DFT results

Experimentally, AlAs (cubic, F-43m) has a smallest direct gap of 2.95 eV. Calculations on wurtzite aluminium arsenide (space group P63mc) with r2SCAN meta-GGA yield a calculated minimum direct band gap of 2.295 eV. With GGA-PBEsol, we obtain for Pb6ZnS7 (space group R-3m) a mass density of 7.536 g/cm3, an average nearest-neighbor distance ⟨dNN⟩ of 2.871 Å, a length of lattice vector a of 4.078 Å, a c-axis length of 70.37 Å and an average nearest-neighbor distance at the 6-coordinate S site of 2.894 Å. With PET-OMAD-S (machine-learned potential), we obtain for In4BAsSb4 (space group R3m) a mean atomic volume of 30 Å^3/atom. With GGA-PBE, we obtain for Pb2CuZnO4 (space group P4/mmm) a formation energy per atom of -0.8 eV atom⁻¹. With DFT-LDA, we obtain for ZrHfO4 (space group P-4m2) (6 GPa) an electron effective mass m* of 0.80 m_0. With r2SCAN meta-GGA, we obtain for cubic BaFeO3 (space group Pm-3m) (ferromagnetic order) a density of states within about 0.4 eV of the Fermi energy of 0.180 states/eV per atom, a spin polarization ratio near the Fermi energy of 23.40 % and a largest on-site spin moment of 3.454 μ_B. With MACE-MPA-0 (machine-learned potential), we obtain for sulvanite copper niobium sulfide (space group P-43m) (uniaxial strain ∥ [001]: +1%) a frequency of the lowest Γ-point optical mode (negative values denote imaginary frequencies) of 76.29 cm-1. Calculations on Li3AlGa2S3Se3 (space group Cm) with r2SCAN+D3(BJ) (remark: doubtful) yield an electron effective mass m* of 0.44 m_0. Calculations on Mg3ZnO4 (space group Pmm2) with r2SCAN meta-GGA (remark: doubtful: it includes the strain energy of another functional's geometry) yield a formation energy per atom of -2.6 eV atom⁻¹. Calculations on CdFeO2 (space group P4/mmm) with rev-vdW-DF2 yield a bulk modulus B of 128 GPa. Calculations on InGaAl2As3Sb (space group P21) (at 1.5 GPa) with PW91 yield a mean atomic volume of 26 Å^3/atom. With revPBE, we obtain for Cu2ScAlO4 (space group P-3m1) a frequency of the lowest Γ-point optical mode (negative values denote imaginary frequencies) of 45.56 cm-1. In the lab, unstrained BaTiO3 (Pm-3m) shows a volume of 12.89 Å³/atom (diffraction). With GGA-PBE, we obtain for cubic BaTiO3 (space group Pm-3m) (-1.5% biaxial strain in the (110) plane) a mean atomic volume of 13 Å^3/atom. Calculations on HfZrS4 (space group Pmmn) with GGA-PBE yield a hole effective mass mh* harmonically averaged over directions of 0.391 m_0. With GGA-PBE, we obtain for Au3Cd (space group Pm-3m) (at 12 GPa) (remark: doubtful) a Fermi-surface average of vF of 11.19 10⁵ m/s. Calculations on TiSiC2 (space group P3m1) (-2.4% uniaxial strain along [1-100]) with GGA-PBE yield a length of lattice vector a of 3.160 Å, a c-axis length of 10.65 Å, a mass density of 3.549 g/cm3, an average nearest-neighbor distance ⟨dNN⟩ of 1.928 Å, a d_min(Ti–first shell) of 1.979 Å and a longest Ti–X distance (X = first-shell neighbor) of 2.098 Å. Calculations on Ba2InTaO6 (space group Fm-3m) with r2SCAN meta-GGA yield a mean atomic volume of 14 Å^3/atom. With PBE+D3(BJ), we obtain for WTaS3Se (space group P3m1) a density of states within about 0.2 eV of the Fermi energy of 0.407 states/eV per atom, a VRH shear modulus G of 38.25 GPa, a modulus of elasticity (Hill average) of 94.80 GPa, an elastic stiffness c11 of 212.1 GPa, an elastic stiffness c12 of 54.06 GPa and an elastic stiffness c13 of 9.02 GPa. Calculations on LaNiZn2 (space group Cmmm) (+3.6% uniaxial strain along [010]) with GGA-PBEsol (remark: doubtful) yield an E(ε) − E(0) of 5.252 meV atom⁻¹. With GGA-PBE, we obtain for InGaNSb (space group Cm) a density of states within about 0.2 eV of the Fermi energy of 0.344 states/eV per atom and a Fermi-surface average of vF of 6.067 10⁵ m/s. Calculations on PbTiO2Te (space group I4mm) (at 20 GPa) with PBE+SOC yield a density of states within about 0.2 eV of the Fermi energy of 0.269 states/eV per atom. Calculations on MgCd2ZnO4 (space group P3m1) (-1.2% equibiaxial strain in (10-10)) with GGA-PBEsol yield a mean atomic volume of 14 Å^3/atom. Experiment gives HgSe (F-43m) a volume of 28.07 Å³/atom (diffraction). With PBE+D4, we obtain for zinc-blende mercuric selenide a mean atomic volume of 30 Å^3/atom. With DFT-LDA, we obtain for Ca2Al3As3 (space group P4mm) a density of states within about 0.2 eV of the Fermi energy of 0.243 states/eV per atom. With GGA-PBE, we obtain for MoNbS4 (space group P-6m2) (constrained to the MoReS4 lattice) a density of states within about 0.2 eV of the Fermi energy of 0.409 states/eV per atom. With MS2, we obtain for WMoCo6 (space group P-6m2) (uniaxial strain ∥ [0001]: +2%) a density of states within about 0.2 eV of the Fermi energy of 0.487 states/eV per atom, a spin polarization ratio near the Fermi energy of 20.88 % and a largest on-site spin moment of 0.886 μ_B. Calculations on Sc2InN3 (space group P-3m1) (4.5 GPa) with GGA-PBE yield a hole effective mass mh* harmonically averaged over directions of 0.407 m_0. With GGA-PBEsol, we obtain for WRuIrCo (space group Pmmm) (uniaxial strain ∥ [100]: -0.75%) (remark: without LO-TO splitting) a highest Γ-point phonon frequency of 220 cm-1. In experiments on unstrained TiO2 (anatase, I41/amd), the hole mass is 0.8 m_e. Calculations on TiO2 (titania) (space group Fm-3m) (constrained to the HfO2 lattice) with DFT-LDA yield a hole effective mass mh* harmonically averaged over directions of 0.572 m_0. Calculations on MnFe2Ni3 (space group C2/m) (-1% biaxial strain in the (100) plane) with GGA-PBEsol yield a density of states within about 0.4 eV of the Fermi energy of 1.074 states/eV per atom, a spin polarization ratio near the Fermi energy of 10.70 %, a largest on-site spin moment of 2.482 μ_B, an E(ε) − E(0) of 2.113 meV atom⁻¹ and an average in-plane normal stress (+ tensile, − compressive) of -3.232 GPa. Calculations on ScIn3N4 (space group Pm-3m) (-1.5% equibiaxial strain in (001)) with SCAN yield an E(ε) − E(0) of 6.573 meV atom⁻¹ and an average in-plane normal stress (+ tensile, − compressive) of -5.163 GPa. Calculations on HgZn7Se4S4 (space group Pm) (+1% equibiaxial strain in (001)) with Stillinger-Weber (force field) yield an E(ε) − E(0) of 1.927 meV atom⁻¹ and an average in-plane normal stress (+ tensile, − compressive) of 1.387 GPa.